Formula  Symmetry  Case  Functional  Remark  Result  expt.
inverse spinel MgGa$_2$O$_4$  Imma  O monovacancy, most favourable growth environment for this defect, position 8i, (x, y, z) = (0.24, 0.25, 0.0)  r2SCAN with HSE06 band edges  further charges may be stable  formation energy with the Fermi level at midgap 0.56 eV  -
rhombohedral Cs$_4$PbBr$_6$  -  -  r2SCAN+rVV10  -  calculated direct band gap with SOC 3.46 eV  optical gap = 3.9 eV (Pb2+ A-band transition energy)
hexagonal WSi2  P6222  (10-10) surface, ending in W over 2 Si, from the bulk band edges  hybrid DFT (HSE06)  -  CBM depth below vacuum 3.6 eV  -
B2 FeRh  Pm-3m  dilute Pd solute  DFT (r2SCAN)  it replaces Fe  solution energy referenced to the solute chemical potential at saturation 0.01 eV; solute-induced volume change 3.8 Å³ per solute atom; magnetic moment of the solute atom 0.3 Bohr magnetons  -